Within DFT-PBE, BaGe(BO3)2 in R-3, rhombohedral is found to have a calculated Eg (direct) of 4.32 eV.
chalcopyrite AgAlSe2 was studied in DFT-HSE06, where its calculated Eg (direct) equals 2.31 eV, its calculated density equals 4.89 g cm⁻³ and its energy above the lowest-energy combination of other phases equals -75 meV atom⁻¹. Experiment gives it a band gap of 2.55 eV and a density of 5.07 g/cm³ (chalcopyrite, X-ray).
Sr2ZnTeO6 in R-3m was studied in DFT-HSE06, where its calculated Eg (direct) equals 4.26 eV. Experiment gives Sr2ZnTeO6 (C2/m) a band gap of 4.14 eV (powder, 298 K, diffuse reflectance).
Within DFT-HSE06, Cs3ScSiS5 in C2/m, monoclinic is found to have a calculated Eg (direct) of 3.41 eV, a calculated density of 2.79 g cm⁻³ and an energy above the lowest-energy combination of other phases of 70 meV atom⁻¹.
Within DFT-HSE06, Rb2Te in P6_3/mmc, hexagonal is found to have a calculated Eg (direct) of 2.27 eV.
Within PBE0, KSbF6 in F-43m, cubic is found to have a calculated Eg (direct) of 8.78 eV, a calculated density of 2.77 g cm⁻³ and an energy above the lowest-energy combination of other phases of 56 meV atom⁻¹. Experiment gives KSbF6 (cubic, Ia-3) a density of 3.457 g/cm³.
LiYTeSe in R3m was studied in DFT-HSE06, where its calculated Eg (direct) equals 3.02 eV.
CuZn2GaSe4 in Pmn2_1, orthorhombic was studied in DFT-HSE06, where its calculated Eg (direct) equals 1.88 eV.